Compound	Space group	System	Method	Remark	Computed minimum direct band gap [eV]	observed
ordered Mg0.5Zn0.5SnO3	R3	-	HSE	-	3.876	-
ordered Ge0.875Si0.125	Amm2	-	GGA-PBEsol	doubtful: the gap is so narrow that the bands may be crossed or inverted	0.158	-
GaAlSb2	P3m1	-	HSE06@PBE	-	0.837	-
GaSe	-	isolated sheet, +0.5% uniaxial strain along a shortest lattice vector	HSE06@PBE	-	2.635	-
Al3P2As	P3m1	-	GGA-PBE	-	2.414	-
BN	P-6m2	-	GW (G0W0@LDA)	-	5.926	BN (hexagonal (h-BN), P63/mmc): smallest direct gap 6.4 eV (film, 300 K, photocurrent spectroscopy)
ordered Sn0.5GeSi1.5N4	Pm	-1.2% biaxial strain in the (001) plane	HSE06@PBE	-	3.988	-
SnSi5C6	P3m1	+1.2% biaxial strain in the (0001) plane	HSE06@PBE	-	3.580	-
Sn4S5Se3	Cm	-	LDA	-	0.385	SnS1.25Se0.75 (alloy, P-3m1): optical gap 1.71 eV (300 K, piezoreflectance)
Mg2GeO4	P-3m1	+1.6% uniaxial strain along [11-20]	r2SCAN+D3(BJ)	-	4.258	Mg2GeO4 (spinel, Fd-3m): optical gap 5.1 eV (film, spectroscopic ellipsometry)
hexagonal La2O3	P-3m1	+1% biaxial strain in the (0001) plane	GGA-PBE	-	3.980	La2O3 (C-form, Ia-3): optical gap 5.6 eV (film, onset of strong absorption, UV absorption edge)
pyrite FeS2	Pa-3	-	HSE	-	2.369	-
HfAl2CaO6	R32	at 12 GPa	GGA-PBEsol	-	4.008	-
ReVS4	-	isolated sheet	r²SCAN	-	1.408	-
Sc5InN6	C2/m	-	PW91	-	1.558	-
BaSrHf2O6	Cmmm	-	r²SCAN	-	4.360	-